Crystal, Symmetry, System, Method, Remark, Result, experiment
Mg2O4Si, Cmc2_1, "W on the Si site (WSi), substitution level 1/10", r2SCAN, "doubtful: the run may have ended in a false, metastable or unconverged electronic or spin state", total spin magnetic moment of the cell 2 Bohr magnetons, -
Hf3S4Se6Ti2, -, "Nb on the Ti site (NbTi) (next to 1 S and 5 Se) in a sheet, substitution level 1/4", rMS-RPBEl, -, calculated ε(lowest unoccupied) − ε(highest occupied) 0.000 eV, -
CGeSi, P1, "neutral antisite Si on the C sublattice (SiC) (site 4 of 4), supercell size: 48 atoms", LDA, -, N(E) within ~0.4 eV of EF 0.136 states/eV per atom, -
Cl2MoO2, Cc, "two-dimensional (2D) nanosheet, 1 monolayer", HISS, -, calculated energy gap 3.78 eV, -
CdSe2Te3Zn4(010) surface, Cm, film thickness 6.3 Å, PBEsol, -, γ_surf 0.36 J m-2, -
cesium potassium cadmium phosphide Cs2K2CdP2, R-3m, "neutral antisite K on the Cs sublattice (KCs), supercell size: 49 atoms", HSE06, -, calculated width of the largest electronic gap close to EF 1.307 eV; calculated ε(lowest unoccupied) − ε(highest occupied) 1.307 eV, -
barium indium bismuth antimonide Ba3In2BiSb3, Cm, -, MACE-MPA-0 (machine-learned potential), -, volume per atom 37.7 Å^3/atom, -
intermetallic W3Ag, Pm-3m, "Nb on the W site (NbW), substitution level 1/24", r2SCAN, -, lattice parameter a 3.995 angstrom; average of the 12 shortest interatomic distances from the doping site 2.852 angstrom; relative change in mean atomic volume 0.455 %, -
orthorhombic PdSi, -, "Sn on the Si site (SnSi), substitution level 1/16", r2SCAN, -, N(E) within ~0.4 eV of EF 0.265 states/eV per atom, -
intermetallic Zr3Pt4, R-3, -, TM, -, N(E) within ~0.4 eV of EF 0.656 states/eV per atom, -
copper hafnium zirconium arsenide Cu6HfZr2As6, P-31m, -, HSE06, -, N(E) within ~0.4 eV of EF 0.119 states/eV per atom, -
intermetallic V2WRh, P4/mmm, -, vdW-DF2, doubtful: it includes the strain energy of another functional's geometry, enthalpy of formation -0.13 eV/atom, -
intermetallic La2AgCu(110) surface, Pmc2_1, film thickness 3.7 Å, PBEsol, -, γ_surf 1.16 J m-2, -
GaSbSe2Te, -, two-dimensional (2D) nanosheet, TASK, doubtful, conduction band minimum below the vacuum level 4.47 eV, -
TaPtSi, Pnma, -, r2SCAN, -, D_calc 14.83 g/cm3; ⟨dNN⟩ 2.471 angstrom; lattice parameter a 6.434 angstrom; unit cell dimension b 3.802 angstrom; cell parameter along the c axis 7.398 angstrom; average bond length from Ta to its 15 closest atoms 2.970 angstrom, "a = 6.399, b = 3.815, c = 7.367 Å (powder XRD, on the paper's own axes)"
potassium cobalt tin oxide K2CoSnO4, I-4, "neutral vacancy on the Sn sublattice (VSn), supercell size: 32 atoms", TASK, -, total spin magnetic moment of the cell 16 Bohr magnetons; maximum local spin moment 2.951 Bohr magnetons, -
Hf3Se4Te2, P3m1, "neutral vacancy on the Se sublattice (VSe) (site 3 of 4), 36-atom supercell, referenced to the pure elements", TM, doubtful: it includes the strain energy of another functional's geometry, E_form 4.25 eV, -
CSb2Ti4(001) surface, I4/mmm, film thickness 7.0 Å, r²SCAN+SOC, -, N(E) within ~0.2 eV of EF 0.956 states/eV per atom, -
IrRh2NiAl4, Amm2, -, SOGGA, -, N(E) within ~0.4 eV of EF 0.423 states/eV per atom, -
intermetallic AgAl5, P-3m1, "Pb on the Al site (PbAl) (site 1 of 3), substitution level 1/20", r²SCAN+rVV10, -, N(E) within ~0.4 eV of EF 0.364 states/eV per atom, -
intermetallic Ca3MgIn, Cmcm, -, PBEsol, -, enthalpy of formation -0.27 eV/atom, -
lithium lanthanum iron oxide LiLa2FeO6, R-3, "neutral O self-interstitial (O_i), supercell size: 40 atoms", r2SCAN, not the ground state, maximum host-atom displacement 0.522 angstrom, -
intermetallic Nb2IrCo3(10-10) surface, P6_3/mmc, film thickness 12.3 Å, r2SCAN, -, electron work function 4.23 eV, -
cobalt silicide Co3Si, I4/mmm, -, EV93, -, magnetization M 0.74 Bohr magnetons per atom, -
intermetallic Sc3NiAl5, P31m, -, r2SCAN, -, N(E) within ~0.4 eV of EF 0.340 states/eV per atom, -
copper germanide Cu5Ge, Cmmm, "(100) facet, film thickness 7.3 Å", HSE06, -, N(E) within ~0.2 eV of EF 0.251 states/eV per atom, -
AtBrMg, C2/m, "two-dimensional (2D) nanosheet, 2-layer-thick film", PET-MAD-S 1.6+D3(BJ) (machine-learned potential), -, cleaving energy 0.20 J m-2, -
AsCaMg2P, P3m1, "neutral Ca self-interstitial (Ca_i), 30-atom supercell, referenced to the pure elements", BEEF-vdW, doubtful: it includes the strain energy of another functional's geometry, E_form 2.52 eV, -
Ga2AlN2P, Imm2, "(100) surface, 6.8 Å film", HSE06, -, calculated energy gap 2.79 eV, -
lead tin selenide PbSn5Se6, C2/m, -, HSE06, -, calculated energy gap 0.00 eV, -
HLaO(110) surface, F-43m, film thickness 11.9 Å, PBEsol, -, ionization energy 4.29 eV, -
Mg2Pd4In3, P-3m1, -, HSE06, doubtful: it includes the strain energy of another functional's geometry, enthalpy of formation -0.72 eV/atom, -